Computed values

According to DFT (PBE), rock-salt AgBr (at 6 GPa) has an average volume per atom of 22.3 Å3/atom. When AgBr (Fm-3m) at ambient pressure is measured, the volume is 24.04 Å³/atom (diffraction).
According to PET-OMAD-S (machine-learned potential), Ba2Sn [Pnma] has an average volume per atom of 41.8 Å3/atom.
According to DFT (PBEsol), α-YbH₂ has an average volume per atom of 10.7 Å3/atom. Measurements on it find a volume of 11.78 Å³/atom (diffraction).
According to r2SCAN meta-GGA, wurtzite GaSb [P6₃mc] (at 2 GPa) has an average volume per atom of 27.8 Å3/atom.
At the DFT (PBE) level, L10 NiFe [P4/mmm] (+0.5% uniaxial strain along [100]) shows an average volume per atom of 11.3 Å3/atom. As measured, unstrained NiFe (P4/mmm) has a volume of 11.49 Å³/atom (diffraction).
At the DFT (PBE) level, ScInO3 [R32] (+3% biaxial strain in the (0001) plane) shows an average volume per atom of 13.2 Å3/atom.
At the GFN1-xTB (tight binding) level, monoclinic AlGa₅As₆ [Cm] (+1.5% biaxial strain in the (001) plane) shows an average volume per atom of 24.1 Å3/atom.
According to DFT (PBEsol), monoclinic Ni₇PtGe₂Si₆ [Pm] (+2.4% biaxial strain in the (010) plane) has an average volume per atom of 12.7 Å3/atom.
At the PET-OMAD-S+D3(BJ) (machine-learned potential) level, trigonal ZrHfSe₄ [P-3m1] (+2% biaxial strain in the (0001) plane) shows an average volume per atom of 23.2 Å3/atom.
According to r2SCAN+rVV10, cubic CaB₆ [Pm-3m] has an average volume per atom of 10.1 Å3/atom. When it is measured, the volume is 10.21 Å³/atom (diffraction).
At the PBEsol+U level, RuFeTe4 [P2/m] shows an average volume per atom of 22.1 Å3/atom.
At the r2SCAN meta-GGA level, triclinic H₂TeO₃ [P1] (at 5 GPa) shows an average volume per atom of 9.6 Å3/atom.